DFT results

[LDA] 1T-PdSe₂, +1% uniaxial strain along [0001] (remark: without LO-TO splitting): highest zone-center phonon frequency = 232 cm-1; vs observed: unstrained PdSe2 (orthorhombic puckered pentagonal layered, Pbca): highest zone-centre phonon = 271.5 cm⁻¹ (300 K, Raman)
[r2SCAN] HfVPd2Si4 [P4/mmm]: lowest optical phonon at the zone centre (negative if imaginary) = 54.99 cm⁻¹
[HSEsol] hexagonal LaCu₂Sn₃ [P6/mmm, #191]: lowest optical phonon at the zone centre (negative if imaginary) = -35.80 cm⁻¹
[PBEsol] tetragonal KLi₂AsS₄ [I-42m, #121] (remark: without LO-TO splitting): highest zone-center phonon frequency = 404 cm-1
[HSE06] tetragonal CsLi₂VO₄ [I-42m, #121]: calculated band gap = 4.88 eV
[PET-MAD-S 1.6 (machine-learned potential)] tetragonal Ba₂As [I4/mmm, #139]: lowest optical phonon at the zone centre (negative if imaginary) = 30.72 cm⁻¹
[LDA] hexagonal TiTaAlC [P6₃mc, #186]: density of states within about 0.2 eV of the Fermi level = 0.329 states/eV per atom
[LAK] trigonal Zr₃S₂Se₄ [P-3m1, #164]: calculated band gap = 0.73 eV
[SevenNet-0 (machine-learned potential)] tetragonal Ga₆P₂As₃Sb [P-4m2, #115], +1% biaxial strain in the (001) plane: lowest optical phonon at the zone centre (negative if imaginary) = 41.80 cm⁻¹
[r2SCAN+D3(BJ)] tetragonal BaIr₂BAs [I4mm, #107]: density of states within about 0.2 eV of the Fermi level = 0.264 states/eV per atom
[BEEF-vdW] PtNi2Al3 [P4/mmm]: calculated band gap = 0.00 eV
[r2SCAN] rhombohedral Mg₂Co₃As [R-3m, #166]: lowest optical phonon at the zone centre (negative if imaginary) = 151.8 cm⁻¹
[PET-OMat-S (machine-learned potential)] cubic TiIr₇ [Fm-3m, #225]: volume = 14.5 Å³/atom
[SevenNet-l3i5 (machine-learned potential)] rutile SnO2 [P42/mnm]: volume = 12.6 Å³/atom; vs observed: volume = 11.91 Å³/atom (diffraction)
[SG4] In5B2Sb7 [I-4m2] (remark: doubtful: it includes the strain energy of another functional's geometry): formation energy = 0.31 eV/atom
[r2SCAN+SOC] LaLuZrGa2 [I-4m2], at 2 GPa: volume = 24.2 Å³/atom